Computed values

1. Cu-Sn compound CuSn [P6/mmm], (0001) plane strained biaxially by -1.2%: r2SCAN+rVV10 computed band gap 0.0 eV
2. Mg4Zn3O7 (magnesium zinc oxide) [R-3m], +1.5% uniaxial deformation along [0001]: GGA-PBEsol computed band gap 2.6 eV
3. rhombohedral perovskite potassium niobium oxide: GGA-PBE computed band gap 2.6 eV
4. ordered Zr0.75Ti0.25S2 [I-42m]: r²SCAN computed band gap 0.9 eV
5. ordered Ga2Se0.5S2.5, atomically thin sheet: PBEsol0 computed band gap 3.7 eV
6. akimotoite (MgSiO3) [R-3]: rev-vdW-DF2 computed band gap 6.0 eV; vs expt.: MgSiO3 (enstatite, Pbca): band gap 8.8 eV (300 K, normal-incidence specular reflectance)
7. PtRhAl4 [P4/mmm], +4.5% uniaxial strain along [100]: r2SCAN+rVV10 computed band gap 0.0 eV
8. Zn2InAlO5 (zinc indium aluminum oxide) [P63/mmc]: DFT-LDA computed band gap 1.7 eV
9. TiV2 [Fd-3m], -0.75% uniaxial strain along [111]: MS2 computed band gap 0.0 eV
10. TaVO5 (tantalum vanadium oxide) [Pmn21], at the lattice parameters of TaNbO5: PW91 computed band gap 1.6 eV
11. Au5In [Pmm2]: DFT-LDA computed band gap 0.0 eV
12. cubic thallous iodide [Pm-3m]: GGA-PBE computed band gap 1.8 eV; vs expt.: TlI (Cmcm): band gap 2.79 eV
13. Cu3AsSe2S2 [Cmm2]: HSE computed band gap 0.0 eV
14. Sn-Cu-Au compound Sn4CuAu3 [P-3m1]: GGA-PBE computed band gap 0.0 eV
15. GaP [P63/mmc]: HSE03 computed band gap 0.0 eV; vs expt.: GaP (phase not stated): band gap 2.25 eV (300 K, thermal band gap)
16. titania (TiO2) [Fm-3m], at the lattice parameters of ZrO2: GGA-PBE computed band gap 1.0 eV; vs expt.: TiO2 (TiO2(B)): band gap 3.0 eV (n-type)
17. GeSi5 [C2/m], +3.6% (100) biaxial strain, out-of-plane dimension fixed: GFN1-xTB (tight binding) computed band gap 0.2 eV
18. HgMgS2 [P3m1]: r²SCAN computed band gap 1.2 eV
19. LiNaO (lithium sodium oxide) [P4/nmm]: mBJ computed band gap 6.2 eV
20. B2PN, atomically thin sheet: HSE03 computed band gap 2.5 eV
21. AlB7N8 [Imm2]: GFN1-xTB (tight binding) (remark: doubtful: it relaxed to a cell whose proportions differ from the given one's by over 8%) computed band gap 0.2 eV
22. Pb3ZrTi2O9 (lead zirconium titanium oxide) [Pm]: GGA-PBEsol computed band gap 2.0 eV
23. In2SbBi [R3m]: HSE computed band gap 0.0 eV
24. SrBa2F6 [P-3m1]: rev-vdW-DF2 computed band gap 6.6 eV
25. ordered Cd0.8Hg0.2Se [I-4m2], (100) plane strained biaxially by +1%: HSE computed band gap 1.0 eV
26. rocksalt rubidium chloride [Fm-3m], (001) plane strained biaxially by -3%: revPBE computed band gap 5.5 eV; vs expt.: unstrained RbCl (rocksalt, Fm-3m): band gap 8.2 eV (80 K, direct, Γ15(3/2)-Γ1 interband threshold, optical absorption)
27. Ti2V2CN [C2/m], (001) plane strained biaxially by +1%: GGA-PBEsol computed band gap 0.0 eV
28. ordered Hf0.25Zr0.75O2 [Pmm2], (100) plane strained biaxially by +0.8%: HSE06@PBE computed band gap 6.2 eV
29. ordered GeS0.25Se0.75 [Pm], under uniaxial strain of +1% in the [001] direction, other dimensions fixed: HSE06@PBE computed band gap 1.2 eV; vs expt.: GeS0.25Se0.75 (alloy, Pnma): band gap 1.27 eV (nanostructure, diffuse reflectance)
30. tantalum(V) oxide (Ta2O5) [Cm], +1.5% [100]/[010] shear strain: DFT-LDA (remark: doubtful: the differences between the cells may be largely numerical noise or rounding) computed band gap 2.9 eV; vs expt.: Ta2O5 (phase not stated): band gap 4.0 eV (n-type)
31. MoSSe [P-6m2]: GGA-PBE computed band gap 0.7 eV; vs expt.: MoSSe (Janus 1H monolayer, P3m1): optical gap 1.75 eV (monolayer, 77 K, photoluminescence)
32. ordered MgSe0.25Te0.75 [P-4m2]: HSE03 computed band gap 2.8 eV